Simulation summary

Formula, Symmetry, Case, Theory, Remark, Result, experiment
B2 PdCu, Pm-3m, +2% uniaxial strain along [110], GGA-PBEsol, -, electron-phonon resistivity at 300 K 5 μΩ-cm, "unstrained PdCu (Pm-3m): resistivity 5.48 μΩ cm (polycrystal, 295 K, resistometry)"
tetragonal ordered Ge0.75Si0.25, P-4m2, +3% biaxial strain in the (001) plane, GGA-PBE, -, atomic volume 24 Å³ per atom, -
LiF, Fm-3m, +3% uniaxial strain along [001], PET-MAD-S 1.6 (machine-learned potential), -, atomic volume 8 Å³ per atom, unstrained LiF (Fm-3m): volume 8.17 Å³/atom (diffraction)
trigonal In-Cu compound In2Cu, P-3m1, -, GGA-PBEsol, without LO-TO splitting, ω_max(Γ) 179 cm⁻¹, -